DFT results

Sn₄Cu₉Gd in I4/mcm, tetragonal
functional: PBE+U
magnetization M: 0.52 μ_B/atom

CrFeSTe in P3m1
functional: DFT (PBE)
remark: doubtful: the run may have ended in a false, metastable or unconverged electronic or spin state
magnetization M: 0.00 μ_B/atom

PtTiSi₂ in Pmma, orthorhombic
functional: DFT-LDA
theoretical band gap: 0.00 eV

NbZrSn₂O₆ in R3m, rhombohedral
functional: r2SCAN meta-GGA
enthalpy of formation: -2.31 eV atom⁻¹

Mo₂SeTe₃ in P3̄m1, trigonal, ordered, space group P3̄m1, 20% unlike pairs
functional: DFT-LDA
remark: doubtful
hole conductivity effective mass (directional harmonic mean): 1.930 m_0

MoWS₂Se₂ in P6̄m2, hexagonal, uniaxial strain ε = +0.5% along [11̄00]
functional: HSE06@PBE
theoretical smallest direct gap: 1.070 eV
measured: MoWS2Se2 (alloy, P63/mmc): optical gap 1.74 eV (nanostructure, UV-Vis absorbance)

MnCd₂O₄ in Fmmm, orthorhombic
functional: MACE-MPA-0 (machine-learned potential)
cell volume per atom: 12.0 Å³ per atom

FeMgO₂ in R3̄m, rhombohedral, ε = +3% along [11̄00], all other strain components zero
functional: PET-OMat-S (machine-learned potential)
strain energy: 6.527 meV atom⁻¹
tension-positive uniaxial stress: 6.933 GPa

Sn₃Si₅ in C2/c, monoclinic, uniaxial strain ε = -3.6% along [100]
functional: DFT (PBE)
remark: doubtful: the gap is so narrow that the bands may be inverted
effective mass of electrons: 0.28 m_0

zinc-blende CdS in F-43m, -3% uniaxial strain along [001]
functional: B3LYP
theoretical band gap: 2.31 eV
measured: unstrained CdS (sphalerite, F-43m): band gap 2.42 eV (298 K)

Ni₃Pd₃FeMn in P4̄m2, tetragonal
functional: r2SCAN+rVV10
remark: doubtful: it includes the strain energy of another functional's geometry
enthalpy of formation: -0.18 eV atom⁻¹

PbSnO2 in P4/nmm, +0.8% biaxial strain in the (001) plane
functional: PBE+D3(BJ)
cell volume per atom: 19.1 Å³ per atom

stannite-type FeCu₂GeSe₄, lattice parameters set to Cu₂FeSnSe₄ values
functional: HSE06 hybrid DFT
magnetization M: 0.00 μ_B/atom

NiRu₂ in P3̄m1, trigonal
functional: DFT (PBE)
remark: doubtful
free-carrier plasma energy in the c direction: 6.021 eV

CuAu-ordered GaAlN2 in P-4m2, -1.5% uniaxial strain along [001]
functional: DFT (PBE)
strain energy: 1.317 meV atom⁻¹
tension-positive uniaxial stress: -2.414 GPa

Ga₄InAs₅ in R3m, rhombohedral
functional: PET-OMat-S (machine-learned potential)
elastic tensor component C44: 29.38 GPa

Hg₁₃Au₉Eu₄ in P6̄m2, hexagonal
functional: PBE+U
magnetization M: 1.09 μ_B/atom

hcp Ag in P63/mmc
functional: PET-OMat-S (machine-learned potential)
cell volume per atom: 17.9 Å³ per atom
measured: volume 17.81 Å³/atom (diffraction)

TaAg₂SbO₆ in R3̄, rhombohedral
functional: SevenNet-l3i5 (machine-learned potential)
lowest zone-center optical phonon frequency (negative if imaginary): 72.73 cm^-1

Fe3PdB2 in Fmm2
functional: DFT (PBE)
remark: doubtful: it includes the strain energy of another functional's geometry
enthalpy of formation: -0.11 eV atom⁻¹

GaIn₃Se₃S, two-dimensional crystal, ε_biax = -0.75% in plane
functional: DFT (PBE)
ionisation energy: 6.05 eV

TaHfSe₄, two-dimensional crystal, ε_biax = -3% in plane
functional: DFT (PBE)
remark: without LO-TO splitting
highest-frequency Γ mode without LO–TO splitting: 251 cm^-1

AlBaSiH in P3m1, trigonal, +2% equibiaxial strain in (101̄0)
functional: PET-OMAD-S+D3(BJ) (machine-learned potential)
lowest zone-center optical phonon frequency (negative if imaginary): 141.2 cm^-1

Zn₃Mg₂O₅ in R3m, rhombohedral, uniaxial strain ε = -2% along [0001]
functional: SevenNet-0 (machine-learned potential)
strain energy: 2.567 meV atom⁻¹
tension-positive uniaxial stress: -3.288 GPa

InY₃N₄ in C2/m, monoclinic
functional: HSE06 hybrid DFT
theoretical band gap: 2.09 eV

Tl₂ClI in Amm2, orthorhombic, ε = -4.5% along [100], all other strain components zero
functional: MACE-MPA-0 (machine-learned potential)
strain energy: 6.270 meV atom⁻¹
tension-positive uniaxial stress: -1.187 GPa

Ti₂PbCaO₆ in Pmm2, orthorhombic
functional: DFT (PBEsol)
remark: doubtful
hole conductivity effective mass (directional harmonic mean): 1.385 m_0

Cd₄S₂SeTe in R3m, rhombohedral
functional: PET-OMAD-S (machine-learned potential)
lowest zone-center optical phonon frequency (negative if imaginary): 26.74 cm^-1

AgPtMo₂ in Pmm2, orthorhombic, uniaxial strain ε = -2.4% along [010]
functional: PET-OMat-S (machine-learned potential)
cell volume per atom: 15.7 Å³ per atom

CoCl2, sheet, +1% uniaxial strain in its plane, at right angles to a shortest lattice vector
functional: PBE+U
magnetization M: 1.00 μ_B/atom

Ta₃WS₇Se in P3m1, trigonal
functional: PBE+D3(BJ)
theoretical density: 7.573 g/cm^3
mean distance to the closest neighbouring atom: 2.462 angstrom
lattice parameter a: 3.279 angstrom
length of lattice vector c: 24.26 angstrom
mean Ta-site bond distance (CN = 6): 2.479 angstrom

Ag₂TaTi in P2/m, monoclinic
functional: DFT (PBEsol)
remark: doubtful: it includes the strain energy of another functional's geometry
enthalpy of formation: 0.22 eV atom⁻¹